Computed values

At the DFT-PBEsol level, HfSnO4(010) surface (P2_1/m) (5.2-Å-thick slab) shows an ionization potential of 6.0 eV.
Measurements on GaS (P63/mmc) find an ionisation energy of 6.5 eV (ultraviolet photoemission in ultrahigh vacuum). According to PBE+D3(BJ), a sheet of beta-GaS (P63/mmc) (1 layer) has an ionization potential of 6.3 eV.
According to rev-vdW-DF2, a sheet of GeBiSbSe4 (R3m) (thickness 1 layer) (remark: doubtful) has an ionization potential of 5.9 eV.
At the DFT (LDA) level, a neutral vacancy on the Te sublattice (V_Te) in a sheet of MoTe2 (36-atom host supercell) (remark: doubtful) shows an ionization potential of 5.1 eV.
According to PBEsol+D3, Ga2PAs(100) surface (P-4m2) (9.8-Å-thick slab) has an ionization potential of 5.0 eV.
At the AM05 level, rhombohedral CdSnO3(11-20) surface (5.5-Å-thick slab) shows an ionization potential of 6.6 eV.
According to DFT-PBE, Zn5S2SeTe2(010) surface (Imm2) (8.2-Å-thick slab) has an ionization potential of 5.2 eV.
According to DFT-PBEsol, Na3LiS4(11-20) surface (P-6m2) (10.8-Å-thick slab) has an ionization potential of 4.2 eV.
According to DFT (LDA), GeSi3C3Sn(11-20) surface (R3m) (6.7-Å-thick slab) has an ionization potential of 4.7 eV.
In the lab, ZnSe (F-43m) shows an ionisation energy of 6.7 eV (approximate value). According to HSE06@PBE, the (10-10) surface of wurtzite ZnSe (P63mc) (3.5 Å film) has an ionization potential of 6.4 eV.
At the DFT (LDA) level, a sheet of InGaSe2 (R3m) (layer count 4) (remark: doubtful) shows an ionization potential of 5.8 eV.
According to r2SCAN+D4, a sheet of In4TeSeS2 (Pm) (layer count 2) (remark: doubtful) has an ionization potential of 5.7 eV.
At the RPBE level, wurtzite InN(11-20) surface (8.8-Å-thick slab) shows an ionization potential of 5.2 eV.
According to PBE0@PBE, HfNbNO3(100) surface (P2_1) (14.9-Å-thick slab) has an ionization potential of 8.2 eV.
Experimentally, KI (Fm-3m) has an ionisation energy of 7.19 eV (photoelectric threshold). According to DFT-PBE, B2 KI(110) surface (15.4-Å-thick slab) has an ionization potential of 5.0 eV.
At the PBE+D3(BJ) level, a sheet of InAlTe3 (Cm) (thickness 1 layer) shows an ionization potential of 4.9 eV.
At the revPBE level, a (11-20) film of AsP (roughly 9 angstroms thick) shows an ionization potential of 4.8 eV.
According to DFT-PBE, zincblende AlP(110) surface (F-43m) (9.6-Å-thick slab) has an ionization potential of 5.7 eV.
Measurements on SiO2 (amorphous) find an ionisation energy of 9.4 eV. At the DFT-PBE level, α-quartz SiO2(10-10) surface (15.9-Å-thick slab) shows an ionization potential of 7.4 eV.
According to DFT-PBE, the (100) surface of HfTiO4 (C2/m) (5.1 Å film) has an ionization potential of 6.1 eV.
According to DFT-PBEsol, the (11-20) surface of SnSiC2 (R3m) (10.0 Å film) has an ionization potential of 5.1 eV.
According to DFT-r2SCAN, Al2PAs(010) surface (Cm) (7.9-Å-thick slab) has an ionization potential of 5.8 eV.
According to DFT-PBEsol, Si2GeN4(010) surface (P2_1/m) (7.4-Å-thick slab) has an ionization potential of 5.9 eV.
At the DFT-r2SCAN level, zincblende BAs(110) surface (8.5-Å-thick slab) shows an ionization potential of 5.4 eV.